DFT results

Q: What does r2SCAN+rVV10 give for orthorhombic Rb₂PtAl₂S₅ in Imm2?
A: The theoretical band gap is 1.94 eV.

Task: estimate the r2SCAN+rVV10 result for CaBiO2Br in P21/m.
Answer: energy relative to the most stable decomposition products -68 meV atom⁻¹ and cohesive energy per atom 4.53 eV per atom

Task: estimate the DFT-r2SCAN result for orthorhombic UPtSi in Pnma (NM calculation).
Answer: average volume per atom 18.3 Å³/atom

Task: estimate the DFT-r2SCAN result for BaMnS2 in Pnma.
Answer: mass per unit volume 4.19 g/cm3 and cohesive energy per atom 4.61 eV per atom
Experimentally, it has a density of 4.19 g/cm³ (SrZnO2 type, X-ray diffraction).

Q: What does DFT-PBE give for orthorhombic TlEuI₃ in Cmcm?
A: The net spin moment is 1.40 μB per atom.

Task: estimate the DD-r2SCANH with spin-orbit coupling result for tetragonal BaCuNbSe₄ in I4̄.
Answer: theoretical band gap 2.31 eV

Task: estimate the r2SCAN+rVV10 result for tetragonal MnFeSbO₆ in P4₂nm.
Answer: maximum local magnetic moment 3.88 Bohr magnetons, saturation magnetization 0.00 T and energy of the lowest non-ferromagnetic order relative to the ferromagnetic state -21 meV per magnetic atom

Q: What does r2SCAN+U give for cubic La₆GaBr₇ in Fm3̄m?
A: The rigidity modulus is 15.5 GPa and the modulus of elasticity in tension is 40.2 GPa.

Task: estimate the PBEsol+DMFT at 600 K result for SrCo(TeO3)2 in P21/c (double counting: following, kelvin: 600).
Answer: minimum of the magnetic-ion character at the VBM and at the CBM (DMFT, 0 if gapless or if the gap is set by a wide band) 4 % and mean long-time local moment on cobalt in dynamical mean-field theory 2.9 Bohr magnetons

Q: What does DFT-r2SCAN give for cubic FeCo₃Rh₄ in Im3̄m?
A: The enthalpy of formation is -0.06 eV per atom.

Task: estimate the DFT-r2SCAN result for Li2TiAg2 in P4/nmm.
Answer: average volume per atom 16.5 Å³/atom

Task: estimate the DFT-PBE result for CsSnCl3 in P21/c.
Answer: enthalpy of formation -1.50 eV per atom

Task: estimate the DFT-r2SCAN result for LuCoAl in R-3m.
Answer: mass per unit volume 8.59 g/cm3, cohesive energy per atom 4.59 eV per atom and D(EF) 0.59 per eV per atom

Task: estimate the r2SCAN+rVV10 result for Mg2ZrBr6 in P21/m.
Answer: mass per unit volume 4.35 g/cm3, energy relative to the most stable decomposition products 23 meV atom⁻¹ and cohesive energy per atom 3.68 eV per atom

Q: What does a test of r2SCAN's magnetic order (no splitting calculated) give for orthorhombic Pb₂CuF₆ in Cmce?
A: The average altermagnetic splitting ⟨ΔE⟩ from HSE06 is 0.000 eV.

Q: What does r2SCAN+rVV10 give for tetragonal LuBiO₂I₂ in P4mm?
A: The enthalpy of formation is -2.01 eV per atom.

Q: What does r2SCAN+U give for monoclinic MnSO₄·H₂O in C2?
A: The enthalpy of formation is -1.57 eV per atom.
Experimentally, MnSO4(H2O) (II) has a formation enthalpy of -322.4 kcal/mol (298 K).

Q: What does DFT-HSE06 give for hexagonal ScZn₃P₃ in P6₃/mmc?
A: The theoretical smallest direct band-gap energy Eg,dir is 1.44 eV, the mass per unit volume is 4.27 g/cm3 and the energy relative to the most stable decomposition products is 30 meV atom⁻¹.

Q: What does HSEsol give for orthorhombic BaCu₂S₂?
A: The net spin moment is 0.00 μB per atom.

Q: What does DFT-r2SCAN give for La2MgBi4 in P-4m2?
A: The average volume per atom is 33.2 Å³/atom.

Q: What does DFT-r2SCAN give for rhombohedral NdSn₄As₅ in R3̄m?
A: The enthalpy of formation is -0.34 eV per atom.

Task: estimate the DFT-HSE06 result for NaBrO3 in P213.
Answer: theoretical smallest direct band-gap energy Eg,dir 6.35 eV

Q: What does r2SCAN+U give for VTcF6 in R-3?
A: The enthalpy of formation is -2.73 eV per atom.

Task: estimate the r2SCAN+rVV10 result for spinel CdGa2O4 in Fd-3m.
Answer: K0 186 GPa

Q: What does DFT-r2SCAN give for Ru2PdPt6Pb in I4/mmm (remark: the magnetic order is undecided)?
A: The net spin moment is 0.14 μB per atom.

Q: What does DFT-r2SCAN give for CuCr2Se2SCl in P3m1 (remark: the magnetic order is undecided)?
A: The maximum local magnetic moment is 3.06 Bohr magnetons, the saturation magnetization is 0.51 T, the spin polarization ratio at the Fermi energy (absolute value) is 86 % and the energy of the lowest non-ferromagnetic order relative to the ferromagnetic state is 1 meV per magnetic atom.

Task: estimate the DFT-r2SCAN result for hexagonal BaBi₃ in P6₃/mmc.
Answer: net spin moment 0.00 μB per atom

Q: What does the learned potential PET-MAD (on structures that it relaxed and DFT didn't) give for monoclinic Na₂Zn₄O₅ in C2/m (ion: Na, by: vacancy)?
A: The MLIP energy barrier for sodium migration via the vacancy mechanism is 0.78 eV.

Q: What does DFT-r2SCAN give for FeO in P4/nmm?
A: The average volume per atom is 9.6 Å³/atom.
As measured, FeO (R-3m) has a volume of 10.04 Å³/atom (12 K, diffraction).

Task: estimate the DFT-HSE06 result for orthorhombic BaBe₂N₂ in Pmc2₁.
Answer: theoretical band gap 1.48 eV

Q: What does DFT-r2SCAN give for NiPd3Zn in P4/nmm (remark: the magnetic order is undecided)?
A: The maximum local magnetic moment is 0.91 Bohr magnetons, the saturation magnetization is 0.18 T, the spin polarization ratio at the Fermi energy (absolute value) is 35 % and the energy of the lowest non-ferromagnetic order relative to the ferromagnetic state is 0.4 meV per magnetic atom.

Task: estimate the PBEsol+U+V result for triclinic Mn₂FeTaO₆ in P1 (element: Mn).
Answer: mean linear-response U 6.90 eV, linear-response inter-site V averaged over the ligands 0.94 eV and d-state share of the valence band edge calculated with PBEsol+U+V 35 %